Within SevenNet-l3i5 (machine-learned potential), alpha′-Ag3In (biaxial ε_∥ = +1.5%, (110) plane) is found to have a mean atomic volume of 19 A^3/atom. Experiment gives unstrained Ag3In (Pm-3m) a volume of 17.79 Å³/atom (diffraction). Within rigid-ion Morse (force field), SrAl2ZrO6 (Imm2, no. 44) (under 3 GPa pressure) is found to have a mean atomic volume of 10 A^3/atom. SiSI2 (C2/m) (+3% uniaxial strain along [010]) was studied in rVV10, where its unit cell dimension a equals 14.78 Å, its unit-cell parameter b equals 3.751 Å, its unit cell dimension c equals 10.87 Å, its D_calc equals 4.010 g cm⁻³, its average nearest-neighbor distance equals 2.442 Å and its minimum first-shell distance around S equals 2.073 Å. Within PET-MAD-S 1.6+D3(BJ) (machine-learned potential), In6TeSe2S3 (Cm, no. 8) ([100] axis strained uniaxially by -2.4%) is found to have a strain energy per atom of 3.068 meV per atom and a uniaxial normal stress (compression negative) of -1.418 GPa. hcp Tl was studied in PET-OMat-S (machine-learned potential), where its G_Hill equals 2.49 GPa, its VRH Young's modulus equals 7.27 GPa, its elastic stiffness coefficient c11 equals 30.39 GPa, its elastic stiffness coefficient c12 equals 26.40 GPa, its elastic stiffness coefficient c13 equals 25.84 GPa and its elastic stiffness coefficient c33 equals 36.60 GPa. Measurements on it find a shear modulus of 2.8 GPa (hexagonal), a Young's modulus of 8 GPa (hcp), a C11 of 40.8 GPa (single crystal, 300 K, ultrasonic pulse-echo), a C12 of 35.4 GPa (hexagonal, single crystal, 298 K, adiabatic), a C13 of 29.9 GPa (α-Tl, hcp) and a C33 of 52.8 GPa (single crystal, 300 K, ultrasonic pulse-echo). Within r2SCAN meta-GGA, RuTi2 (Fm-3m, no. 225) is found to have a calculated energy gap of 0.0 eV. ZrSi2 (Cmcm, no. 63) (biaxial ε_∥ = +1.2%, (001) plane) was studied in PET-OMAD-S (machine-learned potential), where its mean atomic volume equals 17 A^3/atom. Experiment gives unstrained ZrSi2 (Cmcm) a volume of 16.79 Å³/atom (diffraction). Within SevenNet-l3i5 (machine-learned potential), delafossite AuAlO2 (R-3m, no. 166) is found to have a lowest ω_opt(Γ) (< 0 if imaginary) of -86.24 cm⁻¹. TaSnSe4 (P-6m2, no. 187) was studied in r2SCAN+rVV10, where its formation energy equals -0.5 eV per atom. MgAl2O4 (Imma, no. 74) (biaxial ε_∥ = -1.2%, (010) plane) was studied in rigid-ion Morse (force field), where its strain energy per atom equals 3.648 meV per atom and its average of the two in-plane principal stresses (tension taken as positive) equals -5.386 GPa. Within LDA (VWN), MgLa2O4 (I4/mmm) (+0.8% biaxial strain in the (001) plane) is found to have a CBM effective mass of 0.57 mₑ. Within LAK, a sheet of BiSb5Se2Te7 is found to have a CBM effective mass of 0.14 mₑ.